Computed values

LAK run on BaCaHf2O6 (barium calcium hafnium oxide) (Fm-3m) (remark: doubtful: it includes the strain energy of another functional's geometry) finished: formation energy = -3.66 eV/atom
RPBE run on C3 Si3 Sn2 (P3m1) finished: formation energy = 0.56 eV/atom
PBE+U run on Co1 O4 Si1 Sr1 (Pnma) finished: formation energy = -2.81 eV/atom
WC run on RbLaTi2O6 (rubidium lanthanum titanium oxide) (P4/mmm) finished: formation energy = -3.11 eV/atom
DFT (LDA) run on Ag2 Be1 C2 Si1 (P-6m2) (remark: doubtful: it includes the strain energy of another functional's geometry) finished: formation energy = 0.70 eV/atom
DFT-PBE run on In-Al compound InAl2 (I4/mmm) finished: formation energy = 0.13 eV/atom
SevenNet-0 (machine-learned potential) run on TaSSe (P-3m1), P-3m1 order with 25% unlike pairs (remark: doubtful: it includes the strain energy of another functional's geometry) finished: formation energy = -0.91 eV/atom
MACE-MPA-0+D3(BJ) (machine-learned potential) run on Cs2Zn3N2O (P6/mmm) finished: formation energy = -0.02 eV/atom
DFT (r2SCAN) run on Hf3NbO8 (hafnium niobium oxide) (P-4m2) (remark: doubtful: it includes the strain energy of another functional's geometry) finished: formation energy = -3.44 eV/atom
rev-vdW-DF2 run on SnMo2Te6 (tin molybdenum telluride) (P-3m1) finished: formation energy = -0.01 eV/atom
AM05 run on La-Os-Bi compound LaOs4Bi12 (Im-3) (remark: doubtful: it includes the strain energy of another functional's geometry) finished: formation energy = 0.17 eV/atom
DFT-PBE run on Co-Cu compound CoCu3 (Cmme) (remark: doubtful: it includes the strain energy of another functional's geometry) finished: formation energy = 0.10 eV/atom
DFT (r2SCAN) run on Co4GeSi (P-6m2) finished: formation energy = -0.06 eV/atom
DFT-PBE run on Lu2Ni3B2C4 (Cmmm) finished: formation energy = -0.20 eV/atom
PET-OMat-S (machine-learned potential) run on Ta5Ge3 (tantalum germanide) (P63/mcm) finished: formation energy = -0.28 eV/atom
DFT-PBEsol run on CoZnCr4O8 (F-43m) finished: formation energy = -1.76 eV/atom
SevenNet-l3i5 (machine-learned potential) run on RuCo2Ni2Si10 (ruthenium cobalt nickel silicide) (R-3m) finished: formation energy = -0.43 eV/atom
DFT (LDA) run on Al2 C2 Cr2 Nb1 Ta1 (P3m1) finished: formation energy = -0.35 eV/atom
DFT (r2SCAN) run on TiVO4 (titanium vanadium oxide) (Pmmm) (remark: doubtful: it includes the strain energy of another functional's geometry) finished: formation energy = -2.96 eV/atom
DFT-PBEsol run on YInN2 (P4/mmm) finished: formation energy = -1.06 eV/atom
SevenNet-0 (machine-learned potential) run on Ni-Cu-Sn compound NiCuSn2 (P-3m1) finished: formation energy = -0.16 eV/atom
MACE-MPA-0+D3(BJ) (machine-learned potential) run on BaAl2SnO6 (I-42m) finished: formation energy = -2.55 eV/atom
DFT-PBEsol run on Pb2ZnSe3 (lead zinc selenide) (P3m1) finished: formation energy = -0.39 eV/atom
DFT-PBEsol run on C1 Ge4 Si4 Sn1 (R3m) finished: formation energy = 0.40 eV/atom
DFT (r2SCAN) run on Eu1 Hf1 Na1 O6 W1 (F-43m) (remark: doubtful: it includes the strain energy of another functional's geometry) finished: formation energy = -2.96 eV/atom
DFT (r2SCAN) run on B2 N1 P1 (P3m1) finished: formation energy = -0.32 eV/atom
DFT (r2SCAN) run on LiAgO (I4/mmm), started as I-4m2 finished: formation energy = -1.12 eV/atom
DFT-PBEsol run on Au-Sn-Bi compound Au10SnBi (C2) (remark: doubtful: it includes the strain energy of another functional's geometry) finished: formation energy = 0.01 eV/atom
MACE-MPA-0 (machine-learned potential) run on CoCuAl2 (P3m1) finished: formation energy = -0.06 eV/atom
TPSS run on HfPtSe4 (hafnium platinum selenide) (P2/m) (remark: doubtful: it includes the strain energy of another functional's geometry) finished: formation energy = -0.77 eV/atom
MACE-MPA-0 (machine-learned potential) run on Pt8Ge3Si (Pmm2) (remark: doubtful: it relaxed to a cell whose proportions differ from the given one's by over 8%) finished: formation energy = -0.32 eV/atom
DFT-PBEsol run on LiNbO3 (lithium niobium oxide) (Pnma) finished: formation energy = -2.65 eV/atom [lab value: LiNbO3 (rhombohedral, R3c): formation enthalpy = -1342 kJ/mol (powder, 298 K, oxide melt solution calorimetry with thermochemical cycle)]